With r2SCAN+rVV10, we obtain for Sc4MnCo6Si (space group P-3m1, #164) a V/N of 14 Å^3/atom.
Calculations on ZrVSbO7 (space group P-1) with r2SCAN+rVV10 yield a V/N of 11 Å^3/atom.
Calculations on Ca3Sb (space group Cmcm, #63) with r²SCAN yield a V/N of 34 Å^3/atom.
With r²SCAN, we obtain for Mg2Rh5ZnB2 (space group P4/mbm, #127) a V/N of 13 Å^3/atom.
Calculations on Ba3P2F4 (space group C2221) with r²SCAN yield a V/N of 23 Å^3/atom.
Calculations on Zr5Ge3 (space group P63/mcm, #193) with r²SCAN yield a V/N of 20 Å^3/atom.
With r²SCAN, we obtain for Ba3LaWAs5 (space group P-1, #2) a V/N of 33 Å^3/atom.
Calculations on Ba2WPN5 (space group P21/c, #14) with r²SCAN yield a V/N of 18 Å^3/atom.
Calculations on YCuS2 (space group I-42d, #122) with r²SCAN yield a V/N of 23 Å^3/atom. In experiments on YCuS2 (Pnma), the volume is 21.06 Å³/atom (diffraction).
With GGA-PBEsol, we obtain for Ni2AlSi (space group Fm-3m, #225) a V/N of 11 Å^3/atom.
Calculations on Hf2Ag3B3 (space group Amm2, #38) with r²SCAN yield a V/N of 13 Å^3/atom.
Calculations on NiMn2TeO6 (space group R3, #146) with r2SCAN+U yield a V/N of 11 Å^3/atom.